DFT results

β-TeO$_3$, W-on-Te substitution (W$_{\mathrm{Te}}$), substitution level 1/8 by GW (G₀W₀@r²SCAN) → theoretical largest E$_g$ near the Fermi energy 3.739 eV, theoretical energy of the lowest unoccupied state relative to the highest occupied state 3.739 eV [measured: undoped TeO3 (R-3c): band gap 3.1 eV (reanalysis of a published diffuse reflectance spectrum)]
Pb$_3$O$_4$ (P4$_2$/mbc), Se-on-O substitution (Se$_{\mathrm{O}}$) (site 1 of 2), substitution level 1/16 by HSE06 → theoretical largest E$_g$ near the Fermi energy 2.067 eV, theoretical energy of the lowest unoccupied state relative to the highest occupied state 2.067 eV [measured: undoped Pb3O4 (P42/mbc): band gap 2.1 eV (diffuse reflectance spectroscopy)]
CdBeSe$_2$ (Pmn2$_1$), Au-on-Be substitution (Au$_{\mathrm{Be}}$), substitution level 1/8 by r2SCAN → theoretical largest E$_g$ near the Fermi energy 1.653 eV, theoretical energy of the lowest unoccupied state relative to the highest occupied state 0.000 eV
Mo$_4$SSe$_6$Te (Pm) by r²SCAN0 → theoretical largest E$_g$ near the Fermi energy 1.871 eV, theoretical energy of the lowest unoccupied state relative to the highest occupied state 1.871 eV
CuSiO$_3$ (Pmma), Nb-on-Si substitution (Nb$_{\mathrm{Si}}$), substitution level 1/8 by HSE06 (remark: not the ground state) → theoretical largest E$_g$ near the Fermi energy 3.070 eV, theoretical energy of the lowest unoccupied state relative to the highest occupied state 0.032 eV, M$_{tot}$ per cell 7 μ_B, highest spin moment of any atom 0.767 μ_B [measured: undoped CuSiO3 (dehydrated dioptase, R-3): band gap 3.52 eV (powder, 300 K, UV-VIS reflectance)]
GaIn$_3$Se$_2$S$_2$ (Pm) by LDA → theoretical largest E$_g$ near the Fermi energy 0.438 eV, theoretical energy of the lowest unoccupied state relative to the highest occupied state 0.438 eV
anatase TiO$_2$, Rh-on-Ti substitution (Rh$_{\mathrm{Ti}}$), substitution level 1/10 by HSE06 (remark: doubtful) → theoretical largest E$_g$ near the Fermi energy 1.874 eV [measured: undoped TiO2 (anatase, I41/amd): band gap 3.2 eV (bulk value)]
GeSi$_5$ (P$\bar{6}$m2) by mBEEF → theoretical largest E$_g$ near the Fermi energy 0.837 eV, theoretical energy of the lowest unoccupied state relative to the highest occupied state 0.837 eV
A-type Gd$_2$O$_3$ by LDA → theoretical largest E$_g$ near the Fermi energy 2.788 eV, theoretical energy of the lowest unoccupied state relative to the highest occupied state 2.788 eV [measured: Gd2O3 (Ia-3): band gap 5.4 eV (at an unstated temperature)]
SnGeO$_4$ (C2/m), neutral O-site vacancy (V$_{\mathrm{O}}$) (next to 1 Ge and 2 Sn), 36-atom host supercell by HSE06 → theoretical largest E$_g$ near the Fermi energy 2.840 eV, theoretical energy of the lowest unoccupied state relative to the highest occupied state 2.840 eV
scrutinyite (PbO$_2$) by PBE0 (remark: doubtful) → theoretical largest E$_g$ near the Fermi energy 0.822 eV, theoretical energy of the lowest unoccupied state relative to the highest occupied state 0.822 eV [measured: PbO2 (β, P42/mnm): optical gap 1.7 eV]
AlGa$_5$N$_3$P$_3$ (Cm), neutral Ga-site vacancy (V$_{\mathrm{Ga}}$) (next to 3 N and 1 P), 36-atom host supercell by r2SCAN → theoretical largest E$_g$ near the Fermi energy 0.652 eV, theoretical energy of the lowest unoccupied state relative to the highest occupied state 0.000 eV
InPS3Se (P1), O substituting for S (site 2 of 3), 1 in 18 by r2SCAN → theoretical largest E$_g$ near the Fermi energy 2.519 eV, theoretical energy of the lowest unoccupied state relative to the highest occupied state 2.519 eV
Ga$_3$InSe$_3$S, neutral S-site vacancy (V$_{\mathrm{S}}$) in a sheet, 48-atom host supercell by HISS → theoretical largest E$_g$ near the Fermi energy 1.612 eV, theoretical energy of the lowest unoccupied state relative to the highest occupied state 1.612 eV
half-Heusler PdZrGe by WC → theoretical largest E$_g$ near the Fermi energy 0.655 eV, theoretical energy of the lowest unoccupied state relative to the highest occupied state 0.655 eV
orthorhombic BeSiN2 (Pna21) by LDA → theoretical largest E$_g$ near the Fermi energy 4.981 eV, theoretical energy of the lowest unoccupied state relative to the highest occupied state 4.981 eV
Zn$_2$STe (R3m) by HSE06 → theoretical largest E$_g$ near the Fermi energy 1.269 eV, theoretical energy of the lowest unoccupied state relative to the highest occupied state 1.269 eV [measured: ZnS0.5Te0.5 (alloy): band gap 2.36 eV]
AgCl (R3m), Zn-on-Ag substitution (Zn$_{\mathrm{Ag}}$) (site 1 of 4), substitution level 1/16 by HSE06 → theoretical largest E$_g$ near the Fermi energy 2.357 eV, theoretical energy of the lowest unoccupied state relative to the highest occupied state 0.000 eV [measured: undoped AgCl (Fm-3m): band gap 3.29 eV (indirect)]
HgPdTl$_2$Cl$_6$ (C2/m), In-on-Tl substitution (In$_{\mathrm{Tl}}$), substitution level 1/6 by v2-sregTM → theoretical largest E$_g$ near the Fermi energy 1.401 eV, theoretical energy of the lowest unoccupied state relative to the highest occupied state 1.401 eV
Al$_2$GaIn$_2$N$_5$ (I$\bar{4}$m2), neutral N-site vacancy (V$_{\mathrm{N}}$) (next to 2 Al and 2 Ga), 50-atom host supercell by HSE06 → theoretical largest E$_g$ near the Fermi energy 1.947 eV, theoretical energy of the lowest unoccupied state relative to the highest occupied state 0.000 eV
Ga$_3$As$_2$Sb (P2$_1$), Si-on-Ga substitution (Si$_{\mathrm{Ga}}$) (site 1 of 3), substitution level 1/12 by HSE06 → theoretical largest E$_g$ near the Fermi energy 0.492 eV, theoretical energy of the lowest unoccupied state relative to the highest occupied state 0.000 eV
Zn$_3$Cd$_2$Se$_5$ (I$\bar{4}$m2), Cu-on-Zn substitution (Cu$_{\mathrm{Zn}}$) (site 1 of 2), substitution level 1/9 by HSE06 → theoretical largest E$_g$ near the Fermi energy 1.565 eV, theoretical energy of the lowest unoccupied state relative to the highest occupied state 0.000 eV
ZnSiO$_3$ (Ibam), Be-on-Si substitution (Be$_{\mathrm{Si}}$), substitution level 1/8 by r²SCAN+D3(BJ)-ATM → theoretical largest E$_g$ near the Fermi energy 3.101 eV, theoretical energy of the lowest unoccupied state relative to the highest occupied state 0.000 eV
Li$_3$Cs$_2$At$_5$ (C2/m), Pb-on-Li substitution (Pb$_{\mathrm{Li}}$) (6-fold site), substitution level 1/9 by HSE06 → theoretical largest E$_g$ near the Fermi energy 2.436 eV, theoretical energy of the lowest unoccupied state relative to the highest occupied state 1.392 eV, M$_{tot}$ per cell 1 μ_B, highest spin moment of any atom 0.480 μ_B
Zr3S4Se2 (P-3m1), Br substituting for Se, 1 in 14 by r²SCAN+D3(BJ) → theoretical largest E$_g$ near the Fermi energy 0.817 eV, theoretical energy of the lowest unoccupied state relative to the highest occupied state 0.000 eV
ZrSe$_2$ (P6$_3$/mmc), Sb-on-Se substitution (Sb$_{\mathrm{Se}}$) (site 2 of 2), substitution level 1/24 by LDA → theoretical largest E$_g$ near the Fermi energy 0.212 eV, theoretical energy of the lowest unoccupied state relative to the highest occupied state 0.000 eV [measured: undoped ZrSe2 (1T, P-3m1): band gap 1.1 eV]
Zn$_4$CdMgS$_6$ (P3m1), neutral S-site vacancy (V$_{\mathrm{S}}$) (site 3 of 6), 36-atom host supercell by DD-r²SCANH → theoretical largest E$_g$ near the Fermi energy 3.069 eV, theoretical energy of the lowest unoccupied state relative to the highest occupied state 3.069 eV
LaSF (P4/nmm) by PBEsol0 → theoretical largest E$_g$ near the Fermi energy 2.921 eV, theoretical energy of the lowest unoccupied state relative to the highest occupied state 2.921 eV [measured: band gap 2.71 eV (powder, diffuse reflectance)]
NbKO$_3$ (Amm2), Sn-on-Nb substitution (Sn$_{\mathrm{Nb}}$), substitution level 1/8 by r²SCAN+D3(BJ) (remark: doubtful: the moment doesn't fit the electron count, so bands are partly filled on this k-mesh) → theoretical largest E$_g$ near the Fermi energy 2.608 eV, theoretical energy of the lowest unoccupied state relative to the highest occupied state 0.000 eV
3R-GaAgO$_2$, Te-on-Ga substitution (Te$_{\mathrm{Ga}}$), substitution level 1/13 by OFR2 → theoretical largest E$_g$ near the Fermi energy 0.924 eV, theoretical energy of the lowest unoccupied state relative to the highest occupied state 0.000 eV [measured: undoped GaAgO2 (3-layer polytype, R-3m): band gap 2.5 eV (powder, diffuse reflectance)]
orthorhombic GaLaO$_3$ (Pnma) by HISS → theoretical largest E$_g$ near the Fermi energy 6.656 eV, theoretical energy of the lowest unoccupied state relative to the highest occupied state 6.656 eV [measured: band gap 4.4 eV]
Sn2GeS3Se3 (P3m1), neutral S-on-Ge antisite, 36-atom cell by DD-r²SCANH → theoretical largest E$_g$ near the Fermi energy 1.147 eV, theoretical energy of the lowest unoccupied state relative to the highest occupied state 1.147 eV